Simulation summary

| Compound | Symmetry | Case | Method | Remark | Computed bandgap [eV] | experiment |
|---|---|---|---|---|---|---|
| ZrIr7 | Fm-3m | - | HSE06 | - | 0.00 | - |
| Zr3PtS6Se2 | P3m1 | - | r2SCAN+D3(BJ) | - | 0.56 | - |
| HgKN3O6 | R3 | - | HSE06 | doubtful: two programs disagree under PBEsol | 2.75 | - |
| Sn3Si2GeN8 | Cm | 2.5 GPa | HSE06 | - | 2.48 | - |
| TiCu2SeTe2 | Cmc21 | - | HSE06 | - | 0.33 | - |
| SnWBa4O8 | P4/mmm | - | r2SCAN | - | 0.00 | - |
| Pt3AuY2 | P4mm | fixed Y2AuAg3 cell | HSE12 | - | 0.00 | - |
| CO2 (carbon dioxide) | C2/c | 1.5 GPa | LDA | - | 6.30 | - |
| AgTiF6 | P-1 | - | optB88-vdW | - | 0.19 | - |
| FeAcSrO4 | I4mm | ferromagnetic alignment | r2SCAN | - | 0.00 | - |
| PuGe | Pnma | +1.5% biaxial strain in (100), no Poisson relaxation | HSE06 | - | 0.00 | - |
| Ca2OPo | P4/nmm | - | RS-DDH | - | 2.70 | - |
| PdMnP | P-62m | - | HSE06 | not the ground state | 0.00 | - |
| Fr9SbAs2 | Immm | - | HSE06 | - | 0.35 | - |
| CoLaGe3 | I4mm | ε_biax = +2% in the (001) plane | HSE06 | - | 0.00 | unstrained CoLaGe3 (I4mm): band gap = 0 eV (a metal, no gap) |
| GaIn3Au2Ag10 | Pmmm | fixed Ag10Au2In3Bi cell | PBEsol | - | 0.00 | - |
| CdPb4S2Se3 | R3m | 4 GPa | GW (G₀W₀@r2SCAN) | - | 0.65 | - |
| N (nitrogen) | Cmcm | - | B1WC | - | 9.20 | N2 (Pa-3): optical gap = 8.5 eV (film, 6 K, VUV absorption) |
| Pb2NbS5Se | P3m1 | - | HSE06 | - | 0.00 | - |
| Hg3BeS4 | R3m | - | GW (G₀W₀@HSE06) | - | 1.09 | - |
| Ag7Zr6F31 | R-3 | - | DD-r2SCANH | - | 6.77 | - |
| Hg3Zn2SeTe4 | Immm | - | r2SCAN | - | 0.00 | - |
| Ga4Cu2S6IBr | P1 | 6 GPa | MN15 | - | 4.30 | - |
| Al3InSbAs3 | P3m1 | ε_biax = -1% in the (0001) plane | WC | - | 0.43 | - |